DFT results

## Mo2TiWC4 [Pmm2]
SevenNet-0 (machine-learned potential) results
bulk elastic modulus: 319 GPa

## NbCsS2 [P-6m2]
HSE03 results
calculated smallest direct gap: 1.193 eV

## Nb5Al [Cmmm], under 7.5 GPa pressure
MACE-MPA-0 (machine-learned potential) results
lowest q = 0 optical phonon frequency ν_opt (minus sign if imaginary): 104.1 cm-1

## InAg2BSe4 [I-4]
hybrid DFT (HSE06) results
average volume per atom: 23.5 A^3/atom

## CoPdO2 delafossite
PET-OMAD-S (machine-learned potential) results
bulk elastic modulus: 224 GPa
measured: bulk modulus = 224 GPa (delafossite, 3rd-order Birch-Murnaghan fit, high-pressure XRD)

## ordered Ta0.5Nb1.5Ni [Amm2], -2.4% isotropic strain within the (100) plane
hybrid DFT (HSE06) results
density of electronic states g(E) within roughly 0.2 eV on either side of the Fermi level: 0.613 states/eV per atom
strain energy: 8.394 meV per atom
mean in-plane stress σ_∥ (positive = tensile): -3.305 GPa

## ordered Ba0.25Sr0.75S [Cmmm]
hybrid DFT (HSE06) results
lowest q = 0 optical phonon frequency ν_opt (minus sign if imaginary): 77.66 cm-1

## MgCs2SiTe4 [I-42m]
DD-r²SCANH results
calculated smallest direct gap: 3.070 eV

## CsErTe2 [R-3m]
MACE-MPA-0 (machine-learned potential) results
remark: not the ground state; without LO-TO splitting
highest optical phonon frequency at Γ: 129 cm-1

## Zn2Li2Ca [I4/mmm]
PET-OMat-S (machine-learned potential) results
average volume per atom: 20.7 A^3/atom

## Hf2NbIn [P4/mmm]
hybrid DFT (HSE06) results
calculated band gap: 0.00 eV

## ordered Hf0.5Ti0.5O2 [I4_1/amd], constrained to the HfSiO4 lattice
PBEsol+DMFT results
largest persistent d-electron local moment in the paramagnet: 0.000 μ_B
largest unscreened (instantaneous) d-shell local moment: 1.251 μ_B

## ordered Ta2Mo0.5W2.5 [P4/mmm]
hybrid DFT (HSE06) results
density of electronic states g(E) within roughly 0.2 eV on either side of the Fermi level: 0.483 states/eV per atom
isotropic shear modulus μ (Hill approximation): 85.55 GPa
VRH-averaged elastic modulus E: 232.4 GPa
single-crystal elastic constant C11: 412.7 GPa
single-crystal elastic constant C12: 217.0 GPa
single-crystal elastic constant C13: 193.6 GPa

## cubic rhenium trioxide [Pm-3m], +1.5% uniaxial deformation along [111]
DFT (PBEsol) results
average volume per atom: 13.2 A^3/atom
measured: unstrained ReO3 (Pm-3m): volume = 13.02 Å³/atom (diffraction)

## Cd7S6Se [R3m]
BEEF-vdW results
average volume per atom: 27.2 A^3/atom

## ordered CaIn1.5Ga0.5Te4 [Pm], +3.6% isotropic strain within the (010) plane
DFT (r2SCAN) results
remark: without LO-TO splitting
highest optical phonon frequency at Γ: 205 cm-1

## GaRbBrCl2 [P1]
DFT (PBEsol) results
transverse sound velocity v_t of the polycrystalline aggregate: 0.998 km s⁻¹
elastic-constant Debye temperature T_D: 103.3 K

## ordered In0.6Ga0.4As [R3m]
DFT (r2SCAN) results
E_f: -0.39 eV per atom

## TaNb2TiC3 [R3m]
MACE-MPA-0 (machine-learned potential) results
average volume per atom: 12.3 A^3/atom

## ordered Ga0.6Al0.4As0.8Sb0.2 [R3m]
PBEsol+D3(BJ) results
remark: doubtful: it includes the strain energy of another functional's geometry
E_f: -0.24 eV per atom

## HgCu2SiSe4 [I-42m], -3% isotropic strain within the (001) plane
PET-OMAD-S (machine-learned potential) results
remark: without LO-TO splitting
highest optical phonon frequency at Γ: 417 cm-1

## PtSnZr2S8 [P3m1]
r²SCAN+D3(BJ) results
CBM effective mass: 0.63 m₀

## PbSn3S3Se [Pmmm]
DFT (r2SCAN) results
ω_max(Γ) of the simulation cell: 222.4 cm-1

## PbZnTe2 [P-4m2]
WC results
remark: doubtful: the gap is so narrow that the bands may be inverted
harmonic average of the effective mass of holes over crystal directions: 0.462 m₀

## ordered CdS0.4Se0.2Te0.4 [I-4m2]
DFT (PBEsol) results
average volume per atom: 28.9 A^3/atom

## CrB [Cmcm]
DFT (r2SCAN) results
transverse sound velocity v_t of the polycrystalline aggregate: 6.133 km s⁻¹
elastic-constant Debye temperature T_D: 999.1 K

## Cu2TeBr6 [R-3], -2.4% uniaxial strain along [1-100]
r²SCAN+D3(BJ) results
lowest q = 0 optical phonon frequency ν_opt (minus sign if imaginary): 43.01 cm-1

## OsOCl2 [Immm]
HSE06+D3(BJ) results
lowest q = 0 optical phonon frequency ν_opt (minus sign if imaginary): 148.4 cm-1

## copper indium telluride [Cm]
HSEsol results
calculated band gap: 0.00 eV
measured: CuInTe2 (I-42d): band gap = 0.95 eV

## WHfS2Te2 [P3m1]
TM results
remark: doubtful: it includes the strain energy of another functional's geometry
E_f: -0.71 eV per atom

## AlGaPSb [Cc]
hybrid DFT (HSE06) results
mean separation ⟨d⟩ between aluminum and its 4 closest neighbors: 2.519 Å
mean separation ⟨d⟩ between gallium and its 4 closest neighbors: 2.516 Å

## TiAg3Se4 [P-43m]
DFT (PBEsol) results
bulk elastic modulus: 25 GPa